According to r²SCAN+rVV10, Ba₂ZnTeO₆ (space group Fm3̄m) has a total magnetic moment per atom of 0.00 μB/atom.
According to DFT-r2SCAN, NaOH (space group Pmn2₁) has a heat of formation of -1.38 eV atom⁻¹. Measurements on NaOH (α, Cmcm) find a formation enthalpy of -426.6 kJ/mol (298 K).
According to isotropic Eliashberg theory in PBEsol, LaBeSi (space group P63/mmc) has a superconducting Tc within the isotropic approximation to Eliashberg theory of 3.9 K.
According to r²SCAN+rVV10, Cs₂NbBr₆ (space group Fm3̄m) has a maximum local magnetic moment of 0.70 μB, a saturation magnetisation μ_0M_s of 0.04 T and an energy of the lowest non-ferromagnetic order relative to the ferromagnetic state of 4 meV per magnetic atom.
According to r²SCAN+rVV10, Be₃As₂ (space group Pn3̄m) has a volume of 14.7 Å3/atom.
According to DFT (LDA), PdSb3As3P (space group Pm-3m) has a density ρ of 7.27 g/cc and a D(EF) of 0.42 per eV per atom.
According to DFT-HSE06, thortveitite-type Mg2As2O7 (space group C2/m) has a calculated minimum direct band gap of 5.58 eV, a density ρ of 3.96 g/cc and an energy relative to competing phases of -4 meV atom⁻¹. Measurements on it find a density of 4.004 g/cm³ (thortveitite type, X-ray density).
At the DFT-r2SCAN level, Li₄BN₂(N₃) (space group P2/m) shows a volume of 11.2 Å3/atom.
According to G0W0 with spin-orbit coupling, CsRbBr₅Cl (space group Pmn2₁) has a calculated Eg of 4.60 eV.
According to r²SCAN+rVV10, HfBr₃ (space group P6₃/mcm) has a volume of 29.9 Å3/atom.
At the DFT-r2SCAN level, Nb₃RuAs₈ (space group Cm) shows a calculated Eg of 0.00 eV.
At the DFT-HSE06 level, CuScTe₂ (space group P2₁/m) shows a calculated minimum direct band gap of 0.80 eV, a density ρ of 5.73 g/cc and an energy relative to competing phases of -24 meV atom⁻¹.
According to DFT-r2SCAN, Na₃Hg₆Sn₄F₂₃ (space group P1) has a heat of formation of -2.33 eV atom⁻¹.
According to r²SCAN+rVV10, Ga₇As₅Se₂I₂ (space group Imm2) has a volume of 25.7 Å3/atom.
At the DFT-HSE06 level, Th₂COF₂ (space group R3m) shows a total magnetic moment per atom of 0.00 μB/atom.
According to r²SCAN, for the best-conducting or the mean polarisation, MgNiB (space group Pnma) (remark: above a zero of ε1 at 2.99 eV that is too damped to count) has an energy ħω_pl of the lowest plasma resonance (highest-conductivity or mean polarisation) of 10.08 eV.
According to DFT-r2SCAN, Zr7B10N2 (space group P-3m1) has a total magnetic moment per atom of 0.00 μB/atom.
According to the Bethe-Salpeter equation (on r²SCAN's bands), Ga(NH₃)F₃ (space group Aem2) has a total oscillator strength per unit volume of the lowest-energy bright exciton of 0.37 per nm³, an energy of the lowest singlet exciton relative to the lowest triplet of 570.2 meV, a polarization-maximized oscillator strength of the lowest bright excitonic transition of 1.1 per nm³, a BSE-calculated electron–hole binding energy of the lowest-lying spin-singlet exciton of 1.122 eV and a splitting between the lowest singlet and the lowest bright exciton of 0.000 meV.
According to DFT-r2SCAN, CaAuAl (space group Pnma) has a density ρ of 6.88 g/cc, an energy relative to competing phases of -48 meV atom⁻¹, a cohesive energy of the solid of 3.78 eV atom⁻¹ and a D(EF) of 0.33 per eV per atom.
At the DFT-r2SCAN level, BeB₂Se₄ (space group P4₂/m) shows a high-frequency dielectric constant of 3.67, a frequency of the lowest-lying optic mode at the zone centre of 23 cm-1, a highest phonon frequency at Γ with the non-analytical term correction of 841 cm-1 and an inverse effective dielectric constant (1/ε∞ − 1/ε_0) of 0.0555.
According to DFT-r2SCAN, K₃VO₄ (space group Pmn2₁) has a total magnetic moment per atom of 0.00 μB/atom.
According to DFT-r2SCAN, LuNi₂Ge₂ (space group I4/mmm) has a ⟨σ_abs⟩/V over the 700–1350 nm band for a small sphere in H₂O of 7.5 μm² per μm³ and a ⟨σ_abs⟩/V over the 400–700 nm band for a small sphere in H₂O of 20.3 μm² per μm³.
According to DFT-r2SCAN, MnPdGe (space group P6̄2m) has a calculated Eg of 0.00 eV.
At the r²SCAN+rVV10 level, NbS₂BrCl (space group P1̄) shows a density ρ of 3.91 g/cc, an energy relative to competing phases of 1 meV atom⁻¹ and a cohesive energy of the solid of 4.29 eV atom⁻¹.
At the DFT-r2SCAN level, Li₂InAl (space group F4̄3m) shows a volume of 17.7 Å3/atom.
At the phonons alone in r²SCAN, at 300 K level, Mg2Rh4TlGe (space group P4/mmm) shows an electron mean free path λ at 300 K (r2SCAN) of 38.7 nm.
According to r²SCAN+rVV10, BiSeI (space group Pnma) (remark: without LO-TO splitting) has a highest optical phonon frequency at Γ of 191 cm-1. As measured, BiSeI (Pnma) has a highest zone-centre phonon of 181 cm⁻¹ (film, Raman).
According to DFT-HSE06, PbPtI6 (space group P312) has a calculated minimum direct band gap of 1.48 eV.
At the DFT-r2SCAN level, Li₂AgSn₂ (space group I4₁/amd) shows an α_sol (flat surface) of 47 %, a quasi-static Q_LSPR (−ε1/ε2) at 300 nm of 0.51, a reflectivity at 300 nm of 60 % and a light transmittance τv of a layer of thickness 10 nm under daylight illumination of 44 %.
According to DFT-r2SCAN, CaSnBi₂ (space group P4/mmm) has a volume of 29.5 Å3/atom.
According to r²SCAN+rVV10, GePSe (space group C2) has a volume of 25.1 Å3/atom.
According to DFT-HSE06, Na2Cu2MgTe3 (space group P63mc) has a calculated minimum direct band gap of 1.72 eV.